| formula | symmetry | case | method | remark | result | experimental value |
|---|---|---|---|---|---|---|
| antiperovskite Sc3InN | Pm-3m, No. 221 | - | revTPSS | - | density of states within about 0.2 eV of the Fermi energy 0.442 states/eV per atom | - |
| Cu4As2S | P4/mmm, No. 123 | - | DFT (PBE) | - | density of states within about 0.2 eV of the Fermi energy 0.533 states/eV per atom | - |
| CdCuO2 | P4mm | on the lattice of CdSnO2 | vdW-DF-C09 | doubtful | density of states within about 0.2 eV of the Fermi energy 0.285 states/eV per atom | - |
| ordered Al0.5Ga0.5 | P4/mmm, No. 123 | at p = 8 GPa | DFT (r2SCAN) | doubtful | density of states within about 0.2 eV of the Fermi energy 0.323 states/eV per atom | - |
| SrGe2 | I4/mmm | - | optB88-vdW | - | density of states within about 0.2 eV of the Fermi energy 0.502 states/eV per atom; ⟨vF⟩ 4.741 10⁵ m/s; elastic stiffness coefficient c11 44.76 GPa; elastic stiffness coefficient c12 20.16 GPa; elastic stiffness coefficient c13 2.53 GPa; elastic stiffness coefficient c33 128.2 GPa | - |
| intermetallic PtNi | P4/nmm, No. 129 | - | DFT (r2SCAN) | - | density of states within about 0.2 eV of the Fermi energy 0.957 states/eV per atom; ⟨vF⟩ 3.642 10⁵ m/s; electron spin polarization in an energy window around EF -57.10 %; maximum local spin moment 0.855 Bohr magnetons | Ni0.5Pt0.5 (alloy, Fm-3m): ordered moment 0.28 μB (for Ni, magnetic diffuse neutron scattering) |
| TiGaO3 | R3c | - | DFT (PBEsol) | - | density of states within about 0.2 eV of the Fermi energy 0.561 states/eV per atom; electron spin polarization in an energy window around EF 96.52 %; maximum local spin moment 0.652 Bohr magnetons | - |
| Pb2Cr2Te5 | P-3m1 | - | r²SCAN+rVV10 | - | density of states within about 0.2 eV of the Fermi energy 0.240 states/eV per atom; electron spin polarization in an energy window around EF 70.59 %; maximum local spin moment 3.376 Bohr magnetons | - |
| Ta | Im-3m, No. 229 | - | DFT (r2SCAN) | - | density of states within about 0.2 eV of the Fermi energy 1.266 states/eV per atom; ⟨vF⟩ 6.125 10⁵ m/s; Voigt–Reuss–Hill shear modulus 63.88 GPa; Young's modulus (Voigt–Reuss–Hill average) 173.3 GPa; elastic stiffness coefficient c11 269.1 GPa; elastic stiffness coefficient c12 166.5 GPa | shear modulus 69 GPa (bcc (A2)), Young's modulus 186 GPa (bulk), C11 266.32 GPa (bcc), C12 161 GPa (bcc) |
| tungsten niobium carbide (WNbC) | R3m, No. 160 | - | WC | - | density of states within about 0.2 eV of the Fermi energy 0.591 states/eV per atom; ⟨vF⟩ 5.058 10⁵ m/s | - |
| platinum nickel germanide (PtNiGe2) | Pmn21, No. 31 | ε_biax = +1% in the (001) plane | WC | - | density of states within about 0.2 eV of the Fermi energy 0.326 states/eV per atom; strain energy Es 1.574 meV per atom; mean in-plane stress (negative in compression) 1.929 GPa | - |
| Ti4Al2CN | P-3m1 | +2.25% biaxial strain in the (0001) plane, other dimensions held | DFT (PBEsol) | - | density of states within about 0.2 eV of the Fermi energy 0.430 states/eV per atom; strain energy Es 14.34 meV per atom; mean in-plane stress (negative in compression) 7.492 GPa | - |
| Hg2STe | R-3m | on the lattice of Pb2STe | TPSS | - | density of states within about 0.2 eV of the Fermi energy 0.653 states/eV per atom; ⟨vF⟩ 4.243 10⁵ m/s | - |
| L12 MnPt3 | - | - | DFT (r2SCAN) | - | density of states within about 0.2 eV of the Fermi energy 0.716 states/eV per atom; ⟨vF⟩ 4.740 10⁵ m/s; electron spin polarization in an energy window around EF 21.18 %; maximum local spin moment 4.044 Bohr magnetons | ordered moment 3.6 μB (for Mn, 77 K, neutron diffraction with magnetization) |
| Au2SiP2 | Cmcm, No. 63 | at p = 3 GPa | DFT (PBE) | - | density of states within about 0.2 eV of the Fermi energy 0.332 states/eV per atom | - |
| PtCoNiSi6 | I4mm | at 6 GPa | DFT (r2SCAN) | - | density of states within about 0.2 eV of the Fermi energy 0.118 states/eV per atom | - |
| intermetallic RuCoNi | P21/m, No. 11 | ε_biax = +1.5% in the (100) plane | DFT (PBEsol) | - | density of states within about 0.2 eV of the Fermi energy 1.443 states/eV per atom; electron spin polarization in an energy window around EF -16.49 %; maximum local spin moment 1.156 Bohr magnetons; strain energy Es 7.505 meV per atom; mean in-plane stress (negative in compression) 6.917 GPa | - |
| intermetallic TaMoRu2Co2 | Imm2, No. 44 | - | DFT (r2SCAN) | - | density of states within about 0.2 eV of the Fermi energy 0.971 states/eV per atom; electron spin polarization in an energy window around EF -3.65 %; maximum local spin moment 1.550 Bohr magnetons | - |
| intermetallic MgZnCu | Imma, No. 74 | - | DFT (PBE) | - | density of states within about 0.2 eV of the Fermi energy 0.251 states/eV per atom | - |
| HfMoN2 | P-6m2 | +0.5% biaxial strain in the (11-20) plane | DFT (PBEsol) | - | density of states within about 0.2 eV of the Fermi energy 0.614 states/eV per atom; strain energy Es 0.750 meV per atom; mean in-plane stress (negative in compression) 2.607 GPa | - |
| Mn2GaSi | Pmn21 | spins ferromagnetic | DFT (r2SCAN) | - | density of states within about 0.2 eV of the Fermi energy 0.403 states/eV per atom; electron spin polarization in an energy window around EF -13.60 %; maximum local spin moment 2.981 Bohr magnetons | - |
| ordered IrSi0.25Ge0.75 | Pm, No. 6 | - | DFT (r2SCAN) | - | density of states within about 0.2 eV of the Fermi energy 0.491 states/eV per atom | - |
| tin molybdenum sulfide (SnMoS4) | P3m1, No. 156 | - | DFT (PBEsol) | - | density of states within about 0.2 eV of the Fermi energy 0.223 states/eV per atom | - |
| intermetallic LiLa2ZnIn2 | P-6m2, No. 187 | same cell size and shape as LiGd2ZnIn2 | DFT (PBE) | - | density of states within about 0.2 eV of the Fermi energy 0.986 states/eV per atom | - |